Computed values

compound, space group, case, method, remark, result, measured
Ga2 In1 P3 (010), #44, 11.8 Å slab, DFT-PBE, -, EA 4.38 eV, -
Al5 As3 Ga1 P3, #156, "Pb-for-Al substitution (site 3 of 5), substitution level 1/20", DFT-PBEsol, -, substitution energy 2.32 eV, -
As1 Ga1 In2 P2 (100), #44, 8.3 Å slab, HSE06@PBE, -, calculated E_g 1.85 eV, -
Li1 N3 Si2, #36, -, HSE06@PBE, -, "calculated direct gap E_g,dir 6.995 eV", -
LaIn3, Pm-3m, -, DFT (LDA), -, calculated E_g 0.00 eV, "band gap = 0 eV (AuCu3 type, a metal, no gap)"
TaSi2, P3112, "Sb substituting for Si, 1 in 18", DFT-PBE, doubtful: it includes the strain energy of another functional's geometry, substitution energy 2.06 eV, -
Na9 P1 Sb2, #12, "Te-for-Sb substitution, substitution level 1/4", SevenNet-l3i5 (machine-learned potential), -, substitution energy -1.17 eV, -
FeCo, Pm-3m, "(110) surface, 7.9 Å film", DFT-PBEsol, -, surface formation energy 2.64 J/m2, -
Se, C2, -, PET-OMat-S+D3(BJ) (machine-learned potential), -, average volume per atom 25.3 A^3/atom, "Se (P21/c): volume = 28.47 Å³/atom (173 K, diffraction)"
Mo2 O8 Zr1, #164, "sheet, 2L", PBE0@PBE, -, EA 4.70 eV, -
Ge1 O4 Pb1 Sr1, #19, "N-for-O substitution (site 1 of 4), substitution level 1/16", DFT-PBE, -, cell length a 6.073 Å; b lattice parameter 7.400 Å; unit-cell parameter c 10.15 Å; average distance from the impurity site to its closest neighbour 1.862 Å; per-atom volume change ΔV/V_0 0.266 %, -
Ba2 Hg3 O14 Pd7, #12, -, DFT-PBEsol, -, average DOS within approximately ±0.4 eV of the Fermi level 0.192 states/eV per atom, -
P1 S3 Ti1, #148, "sheet, 1 monolayer", HSE03, doubtful, maximum atom-resolved spin moment 1.080 Bohr magnetons, -
Ge1 Hg1 Sb2 (11-20), #160, 6.7 Å slab, DFT-r2SCAN, doubtful, work function φ 4.69 eV, -
B1 C2 Sc2 (110), #139, 4.7 Å slab, DFT-PBE, -, average nearest-neighbour interatomic distance 1.768 Å; distance between the top and bottom atomic planes of the slab 2.401 Å; shortest nearest-neighbor distance 1.486 Å, -
Na3BaSr2P3, Amm2, -, DFT-PBEsol, -, orientationally averaged effective hole mass (harmonic average) 0.310 m0; modulus of rigidity (Hill average) 28.05 GPa; Hill Young's modulus E_H 67.91 GPa; Γ-point frequency of the computational cell's topmost phonon branch 234.2 cm-1; mixing enthalpy with respect to P-62m NaSrP and P-62m NaBaP 2.858 meV/atom; ν_H 0.211, -
anatase HfO2, I41/amd, -, HSE06@PBE, -, calculated largest E_g near the Fermi energy 6.284 eV; calculated ε(lowest unoccupied) − ε(highest occupied) 6.284 eV, HfO2 (P21/c): band gap = 5.9 eV
Hf1 Zr4, #187, "neutral antisite Zr on the Hf sublattice, Hf-rich environment, 40 atoms per supercell", LAK, doubtful: it includes the strain energy of another functional's geometry, energy of formation 0.03 eV, -
NbMo, Cmmm, "(010) surface, 11.5 Å film", AM05, doubtful: it includes the strain energy of another functional's geometry, surface formation energy 2.84 J/m2, -
F6 Ge1 K1 Rb1, #156, -, DFT-PBE, doubtful, bulk modulus 5 GPa, -
MgSi, P-1, "(010) surface, 5.8 Å film", DFT-PBEsol, -, average nearest-neighbour interatomic distance 2.555 Å; distance between the top and bottom atomic planes of the slab 4.704 Å; shortest nearest-neighbor distance 2.408 Å, -
In4 S1 Se2 Te1, #6, -, PBEsol+D3(BJ), -, formation energy from the elements -0.43 eV atom⁻¹, -
C1 Te1 W1, #36, "sheet, 1 monolayer", PBE+D3(BJ), doubtful, cleavage energy E_cl 0.20 J/m2, -
Cd1 O4 Sn3, -, "Ag-for-Sn substitution (site 2 of 2) in a sheet, dopant: Ag, 8.33%", PBE+D3, doubtful, work function φ 4.94 eV, -
Hf1 O5 W1, #51, "Mo-for-W substitution, substitution level 1/4", DFT-PBEsol, -, "cell length a 7.358 Å; b lattice parameter 3.821 Å; unit-cell parameter c 6.201 Å; doped-site bond distance d_avg, averaged over the 6 nearest neighbours 1.899 Å; per-atom volume change ΔV/V_0 -0.278 %", -
Ir1 Ni3 Pd2 Si3, #38, -, r²SCAN+rVV10, doubtful: it includes the strain energy of another functional's geometry, formation energy from the elements -0.60 eV atom⁻¹, -
Mg1 Pb1 S1 Se1, #160, -, HSE06@PBE, -, calculated E_g 1.22 eV, -
4Ha-NbSe₂, -, "sheet, 4L", LDA+SOC, -, average DOS within approximately ±0.2 eV of the Fermi level 0.926 states/eV per atom, -
Ir1 Sc1 Si3 (100), #107, 6.1 Å slab, MACE-MPA-0 (machine-learned potential), -, surface formation energy 1.19 J/m2, -
Al2 N1 P1, #160, "Ge-for-P substitution, substitution level 1/7", DFT-r2SCAN, doubtful: it includes the strain energy of another functional's geometry, substitution energy 2.79 eV, -
Ge1 N2 Sn1 (010), #46, 11.5 Å slab, DFT-r2SCAN, -, IP 4.52 eV, -
B1 PbSe (001), -, 15.4 Å slab, DFT-r2SCAN, -, EA 3.61 eV, PbSe (Fm-3m): electron affinity = 4.2 eV